When the (100) face of GeSc2Te4 [I-4m2] (8.7 Å film) is calculated with CHGNet 0.3.0 (machine-learned potential), the surface energy σ is 0.19 J m-2. When a neutral vacant silicon site (site 2 of 2) in HfZrSi2O8 [I-4m2] (48-atom cell) is calculated with r²SCAN, the total spin moment per cell is 4 μ_B and the largest local spin magnetic moment μ_spin is 0.823 μ_B. When 1T-HfSe2 [P-3m1] is calculated with optB88-vdW, the cell volume per atom is 25.6 A^3/atom. We ran GGA-PBEsol on the (010) face of MgFeF4 [Cmmm] (10.3 Å film) and found that its total magnetic moment per atom is 0.67 μB per atom. When the (10-10) face of 4H-SiC (8.0 Å film, hydrogen-capped) is calculated with GGA-PBE, the calculated band gap is 2.74 eV. As measured, bulk SiC (4H, P63mc) has a band gap of 3.25 eV (indirect). We ran r²SCAN on β-Li2SO4 [P21/c] (remark: doubtful) and found that its c lattice constant is 8.212 angstrom. Measurements on it find c = 8.239 Å (diffraction, on the paper's own axes). When a sheet of BN [P-6m2] (2 layers) is calculated with LDA (remark: doubtful), the ionization potential (IP) is 6.14 eV. When the (110) surface of YSc3InN5 [I4mm] (9.2 Å film) is calculated with HSE06+D3(BJ), the calculated band gap is 1.80 eV. When the (110) face of white tin (Sn) (12.4 Å film) is calculated with GGA-PBEsol (remark: doubtful: the k-mesh, or the interpolation on it, may be too coarse), the density of electronic states g(E) within roughly 0.2 eV on either side of the Fermi level is 0.571 states/eV per atom. We ran HSE06@PBE on a two-dimensional (2D) nanosheet of Sb3Ga3Se6Te2S and found that its calculated band gap is 0.57 eV. When the (001) face of CoNi2Si6 [Immm] (11.4 Å film) is calculated with GGA-PBE, the WF is 4.84 eV. We ran HSE06@PBE on the (100) surface of CsO3Cl [Pmn21] (9.8 Å film) and found that its calculated band gap is 6.50 eV. When the (001) surface of Mo4GaSe8 [F-43m] (10.1 Å film) is calculated with GGA-PBEsol, the surface energy σ is 0.45 J m-2. When Cs2O [Pnnm] is calculated with PBEsol+D3 (remark: doubtful: it relaxed to a cell whose proportions differ from the given one's by over 8%), the cell volume per atom is 29.4 A^3/atom. As measured, Cs2O (R-3m) has a volume of 33.10 Å³/atom (diffraction). We ran SevenNet-l3i5 (machine-learned potential) on the (001) face of orthorhombic PtSi [Pnma] (9.0 Å film) and found that its surface energy σ is 1.27 J m-2. When the (001) face of ordered Hf0.5Ti0.5O2 [P21/c] (10.4 Å film) is calculated with GGA-PBE, the calculated band gap is 2.63 eV. Measurements on Hf0.5Ti0.5O2 (orthorhombic, Pbcn) find an optical gap of 3.42 eV (film, as deposited, indirect allowed transition, XPS Hf:Ti 0.48:0.52, optical absorption). We ran r²SCAN on ordered Cd0.2Zn0.8Se [Cm] and found that its lattice constant a is 7.036 angstrom, its cell length b is 4.062 angstrom and its c lattice constant is 16.87 angstrom. When the (010) surface of SiGe2N4 [P21/m] (6.0 Å film) is calculated with optB88-vdW, the ionization potential (IP) is 6.35 eV. We ran GGA-PBE on Fe3NiB4 [Pm] and found that its density of electronic states g(E) within roughly 0.4 eV on either side of the Fermi level is 0.621 states/eV per atom, its spin polarization near E_F is -51.81 % and its largest local spin magnetic moment μ_spin is 0.937 μ_B. When an yttrium atom occupying a hafnium lattice site in HfPtSe3Te [P3m1] (1 in 4) is calculated with PBE+D3(BJ), the substitution energy E_sub is -1.04 eV. When InGaAlSb2As [Pm] is calculated with PET-OMat-S+D3(BJ) (machine-learned potential), the B_0 is 52 GPa. When SnGeO4 [Cmmm] is calculated with HSE06@PBE, the calculated band gap is 2.76 eV. We ran GGA-PBEsol on an indium atom occupying a germanium lattice site (site 4 of 5) in Ge5Si2C [P3m1] (20% In) and found that its density of electronic states g(E) within roughly 0.4 eV on either side of the Fermi level is 0.177 states/eV per atom. We ran PBE+D3(BJ) on a two-dimensional (2D) nanosheet of ordered GaSe0.5S0.5 [R3m] (2 layers) (remark: doubtful) and found that its ionization potential (IP) is 5.41 eV. We ran GGA-PBEsol on a neutral vacant silicon site (site 1 of 6) in ordered Sn0.4Si0.6 [Cm] (30-atom cell) and found that its density of electronic states g(E) within roughly 0.4 eV on either side of the Fermi level is 0.224 states/eV per atom. When the (11-20) face of In2GaAs3 [P3m1] (8.4 Å film) is calculated with HSE06, the calculated direct band gap is 1.636 eV. When hexagonal LaCl3 is calculated with PET-OMAD-S+D3(BJ) (machine-learned potential), the cell volume per atom is 25.9 A^3/atom. We ran GGA-PBEsol on the (11-20) face of GaAl3N3P [P3m1] (6.6 Å film) and found that its ionization potential (IP) is 5.00 eV. When Pb2Ti2O5S [Amm2] is calculated with GGA-PBE, the B_0 is 60 GPa. When FeNiP4 [P2/m] is calculated with LDA (remark: doubtful: it includes the strain energy of another functional's geometry), the formation energy from the elements is -0.55 eV/atom. When Pb8Se3STe4 [R-3m] is calculated with GGA-PBEsol, the hole effective mass m_h* harmonically averaged over directions is 0.099 m0 and the alloy formation enthalpy from the R-3m parent compounds Pb2SeTe and Pb2STe is 1.919 meV/atom. We ran GGA-PBEsol on the (110) face of zinc-blende AlAs [F-43m] (10.1 Å film) and found that its ionization potential (IP) is 5.34 eV. In the lab, AlAs (F-43m) shows an ionisation energy of 6 eV.